{"formula": "Al2 C6 Cl10 N2 S4", "sg": "#2", "case": "uniaxial [001] strain of -2%", "xc": "r²SCAN+D3(BJ)", "volume [Å³ per atom]": 21.8, "expt.": "unstrained Al2 C6 Cl10 N2 S4 (P-1): volume 22.63 Å³/atom (293 K, diffraction)"}
{"formula": "Cd2 Ga3 Mg1 Sc6", "sg": "#12", "xc": "r²SCAN+SOC", "volume [Å³ per atom]": 20.2}